Calculated properties

| Compound | Symmetry | System | Theory | Theoretical bandgap [eV] | measured |
|---|---|---|---|---|---|
| TiWN | P31m | - | HSE06 | 0.00 | - |
| ScMnNiPt | F-43m | - | HISS | 0.00 | - |
| PtSi₂ | Fm-3m, cubic | - | r2SCAN-L | 0.00 | - |
| Be2CdZn2S5 | R3m | +3% biaxial strain in the (11-20) plane, other dimensions held | r2SCAN | 2.30 | - |
| AuInS2 | P-4m2 | - | revPBE0 | 0.96 | - |
| K2NiF4-type Ba₂SnO₄ | - | strained +1.5% in shear between [001] and [100] | PBEsol0 | 5.35 | - |
| SnGe₅C₂ | R3m, rhombohedral | under biaxial strain of -1.5% in the (0001) plane | HSE06 | 0.00 | - |
| HfZrTiTeO5 | P1 | - | optB88-vdW | 1.44 | - |
| Li₂PbSSe₂ | Cmc2₁, orthorhombic | - | PBEsol | 0.80 | - |
| Sc₃Y₂Al₂N₇ | R-3m, rhombohedral | - | M08-SO | 3.75 | - |
| In₃B₄P₄As₃ | R3m, rhombohedral | - | HSE12s | 0.00 | - |
| Co₂SiGe₂ | P-3m1, trigonal | - | SCAN+rVV10 | 0.00 | - |
| CaAgMgSi₂ | I-4m2, tetragonal | constrained to the CaAgZnSi₂ lattice | rev-vdW-DF2 | 0.00 | - |
| CdI2-type GeI₂ | - | - | rVV10 | 1.82 | band gap 2.59 eV (optical measurement) |
| BaBiO2Br | I4mm | on the lattice of BaBiO2I | evGW0@r2SCAN | 2.90 | - |
| Sr2SCl2 | R-3m | - | rev-vdW-DF2 | 3.73 | - |